First-principles data

Crystal, Space group, Case, Method, Result, experiment
cubic HfNiGe, F-43m, -, r2SCAN, lowest optical phonon at the zone centre (negative if imaginary) 199.0 cm⁻¹, -
h-boron nitride, -, +2% uniaxial strain along [11-20], rev-vdW-DF2, volume 9.1 Å³/atom, unstrained BN (P63/mmc): volume = 9.04 Å³/atom (diffraction)